First-principles data

With DFT (PBE), we obtain for cubic perovskite BaFeO3 a largest atomic moment of 2.83 μB, a magnetisation of 0.69 T, a size of the spin polarisation at Fermi level of 14 % and a lead of parallel spins over the best other order of 44 meV per magnetic atom. Experiment gives BaFeO3 (Pm-3m) a saturation moment per atom of 0.7 μB (cubic perovskite, powder, in a saturating field, magnetisation).
Calculations on Be4B in P4/nmm with DFT (PBE) yield a bulk modulus of 139 GPa. In the lab, it shows a bulk modulus of 123 GPa (298 K, adiabatic).
Calculations on Zn2GeON2 in Cmc21 with r2SCAN meta-GGA yield a density of 5.97 g/cm³, an energy above competing phases of 18 meV/atom and a cohesive energy of 3.96 eV/atom.
Calculations on RbKCl2 in Fm-3m with r2SCAN meta-GGA yield a calculated band gap of 5.8 eV.
Calculations on CaYIr4B4 in F222 with r2SCAN meta-GGA yield a magnetic moment of 0.0 μB per atom.
With HSE06 hybrid DFT, we obtain for TlRu(SO4)2 in C2/m a calculated band gap of 2.3 eV.
With r²SCAN+rVV10, we obtain for Li3Mg2Fe2N4 in C2 a calculated band gap of 0.3 eV.
Calculations on BaThTi2O6 in Pmc21 with r²SCAN+U yield a formation energy of -3.5 eV per atom.
Calculations on calcite-type VBO3 in R-3c with HSE06 hybrid DFT yield a calculated band gap of 2.8 eV.
With r2SCAN meta-GGA, we obtain for CaTi2O4-type Fe3O4 a volume of 10 Å³ per atom. As measured, Fe3O4 (Fd-3m) has a volume of 10.60 Å³/atom (298 K, diffraction).
Calculations on SrUTi2O6 in Pmn21 with r2SCAN meta-GGA yield a formation energy of -3.4 eV per atom.
Calculations on Ra2P2S6 in P21/c with r²SCAN+rVV10 yield a magnetic moment of 0.0 μB per atom.
Calculations on SrAg2O4 in I41/a with HSE06 hybrid DFT yield a calculated band gap of 2.5 eV.
Calculations on Cs2AuF5 in P4/mmm with r²SCAN+rVV10 yield a magnetic moment of 0.0 μB per atom.
Calculations on Na3W4O13 in I4/mmm with r²SCAN+U yield a volume of 12 Å³ per atom.
Calculations on TlTa2Se4 in P3m1 with vdW-DF-cx yield a magnetic moment of 0.0 μB per atom.
Calculations on NaBaCdAs2 in Pmmm with HSE06 hybrid DFT yield a magnetic moment of 0.0 μB per atom.
Calculations on Pb7Br2Cl12 in P-6 with r²SCAN+rVV10 yield a formation energy of -1.4 eV per atom.
Calculations on rock-salt CaTe in Fm-3m (start: HSE06) with GW (G₀W₀@HSE06) yield a calculated band gap of 3.2 eV. Experiment gives CaTe (Fm-3m) an optical gap of 4.1 eV.
With HSE06 hybrid DFT, we obtain for Pd2IBrCl2 in P1 a calculated least direct gap of 1.77 eV.
Calculations on BaPbCu4O4 in P2/c with r2SCAN meta-GGA yield a density of 6.85 g/cm³, an energy above competing phases of 35 meV/atom and a cohesive energy of 4.29 eV/atom.
With r²SCAN+U, we obtain for LiFeTiO4 in Imma (element: Li) an energy above rivals once emptied of Li of 267 meV per atom.
With r²SCAN+rVV10, we obtain for TlLuSe2 in Fd-3m a formation energy of -1.5 eV per atom.
Calculations on MgH(BH4) in P212121 with r2SCAN meta-GGA yield a density of 0.70 g/cm³, an energy above competing phases of 26 meV/atom and a cohesive energy of 3.03 eV/atom.
With r2SCAN meta-GGA, we obtain for K2CuAlSb2 in Ibam a volume of 28 Å³ per atom.
Calculations on Cs4Fe2O5 in P321 with r²SCAN+rVV10 yield a formation energy of -1.7 eV per atom.
Calculations on La2CuInSe5 in Cmc21 with r²SCAN+rVV10 yield a bulk modulus of 74 GPa.
With DFT (PBE), we obtain for La2Mn2O3Se2 in I4/mmm a volume of 18 Å³ per atom.
Calculations on CaSm3Be in Pm-3m with r2SCAN meta-GGA (remark: 4f levels left out) yield a calculated band gap of 0.0 eV.
Calculations on SmFeO3 in R3c with r²SCAN, an upper bound yield a depth of the polar well of 2.4 meV per atom and a barrier to reversing the polarisation of 2.4 meV per atom.
Calculations on Sr2MgH6 in P-3m1 (NM calculation) with r2SCAN meta-GGA yield a volume of 12 Å³ per atom.
Calculations on SrTa2O6 in P4/mmm with r²SCAN+U yield a density of 7.35 g/cm³ and an energy above competing phases of 26 meV/atom.